Calculated properties

According to DFT-r2SCAN, VPt3 (No. 221) (at 1.5 GPa) has a net moment of 0.33 μB/atom. When VPt3 (Cu3Au type, Pm-3m) at ambient pressure is measured, the saturation moment per atom is 0.0253 μB (atomically ordered).
According to DFT-HSE06, Ni4Ag5Cu (No. 123) has a net moment of 0.38 μB/atom.
According to SCAN+rVV10, Ba5V5O14 (No. 164) has a net moment of 0.29 μB/atom.
According to optB88-vdW, Ag3MnF7 (No. 8) has a net moment of 0.27 μB/atom.
According to WC, MnNi6Ga (No. 123) (-1.6% uniaxial strain along [001]) has a net moment of 0.64 μB/atom.
At the DFT-r2SCAN level, Heusler Co2MnGa (No. 225) shows a net moment of 1.08 μB/atom. In experiments on Co2MnGa (Fm-3m), the saturation moment per atom is 1.02 μB.
According to HSE06+D3, C14H8Fe2N6O4S4 (No. 2) (at 6 GPa) has a net moment of 0.05 μB/atom.
According to DFT-r2SCAN, PuIn2 (P6/mmm) (remark: not the ground state; doubtful: it relaxed to a cell whose proportions differ from the given one's by over 8%) has a net moment of 2.03 μB/atom.
According to SCAN+rVV10, VNi7 (No. 225) (+1% biaxial strain in the (001) plane) (remark: doubtful) has a net moment of 0.30 μB/atom.
At the DFT-r2SCAN level, ZrVSi2O7 (No. 5) (spins alternating (010) planes) shows a net moment of 0.00 μB/atom.
According to r²SCAN+rVV10, TiMoNi4Ag2 (No. 115) has a net moment of 0.52 μB/atom.
According to DFT-PBEsol, SrMnAgP (No. 129) has a net moment of 0.38 μB/atom.
At the LAK level, cubic barium ruthenate shows a net moment of 0.52 μB/atom. In experiments on it, the saturation moment per atom is 0.16 μB (3C cubic perovskite).
According to DFT-HSE06, TiAuAg (I4mm) (on the lattice of ScAuAg) has a net moment of 0.34 μB/atom.
At the DFT-HSE06 level, CuFeBi (No. 129) shows a net moment of 0.92 μB/atom.
According to DFT-r2SCAN, Co8Pt (I4/mmm) (+1% uniaxial strain along [110]) has a net moment of 1.67 μB/atom.